Simulation summary

Crystal & Space group & System & Theory & Volume [Å³/atom] & experiment \\
\hline
ordered PbZnS₀.₅Se₁.₅ & No. 6 & - & MACE-MPA-0 (machine-learned potential) & 25 & - \\
Al₄As₃In₂P₃ & No. 156 & - & r²SCAN & 23 & - \\
Au₂Ta & No. 139 & - & optB88-vdW & 18 & - \\
zircon-type LuPO4 & I41/amd & at 16 GPa & optB88-vdW & 11 & LuPO4 (I41/amd) at ambient pressure: volume 11.45 Å³/atom (diffraction) \\
LaPdNiP2 & I-4m2 & - & LDA & 16 & - \\
ordered Hf₀.₅Zr₀.₅SnS₄ & No. 119 & - & LDA & 23 & - \\
AlCl₆Cs₂Li & No. 225 & at 0.5 gigapascals & GGA-PBEsol & 24 & - \\
SbSeSn & No. 31 & - & GGA-PBEsol & 30 & - \\
silicon diselenide & No. 122 & (001) in-plane biaxial strain of +2.4% & GGA-PBEsol & 26 & unstrained SiSe2 (Ibam): volume 28.28 Å³/atom (diffraction) \\
CuInPdTi & No. 216 & - & OFR2 & 15 & - \\
IrPdNi2Ge2 & P4mm & - & HSE03 & 13 & - \\
Lu2ScCo3C6 & C2 & - & GGA-PBEsol & 11 & - \\
CuNiTe & No. 216 & - & r²SCAN & 16 & - \\
C₄Ge₃Ti & No. 160 & - & SCAN+rVV10 & 12 & - \\
AgCo2Al3 & P4/mmm & - & GGA-PBEsol & 13 & - \\
ScIn3AlN5 & R3m & - & GGA-PBEsol & 14 & - \\
HfNiP & No. 187 & (0001) in-plane biaxial strain of +2.4% & HSE & 15 & - \\
AsGa₄N₃ & No. 156 & (101̄0) in-plane biaxial strain of +1.5% & r²SCAN+D3(BJ)-ATM & 14 & - \\
Ca₂O₃Zn & No. 164 & - & r²SCAN & 12 & - \\
SrAgI6 & P-1 & - & GGA-PBEsol & 43 & - \\
Cu₅Ge & No. 155 & - & SOGGA & 12 & - \\
IrTa₂ & No. 139 & - & GGA-PBEsol & 17 & - \\
ordered Cd₀.₅Mg₀.₅S₀.₇₅Se₀.₂₅ & No. 25 & - & r²SCAN & 25 & - \\
LaMnSbO6 & P312 & -2% biaxial strain in the (10-10) plane & HSE & 13 & - \\
CdTe₆Zn₅ & No. 160 & - & r²SCAN & 30 & - \\
ordered In₀.₇₅Al₀.₂₅As₀.₅P₀.₅ & No. 25 & - & HISS & 25 & - \\
ordered Pb₂CdSe₂.₅Te₀.₅ & No. 164 & - & r²SCAN & 28 & - \\
AgCsF₅K & No. 47 & - & LDA & 18 & - \\
NiCuAl & Imma & - & r²SCAN & 12 & - \\
MoN₅Ta₂W₂ & No. 156 & - & AM05 & 10 & - \\
Zn3STe2 & Cmc21 & - & r²SCAN & 25 & - \\
GeMgV & No. 129 & at 4 gigapascals & GGA-PBEsol & 16 & - \\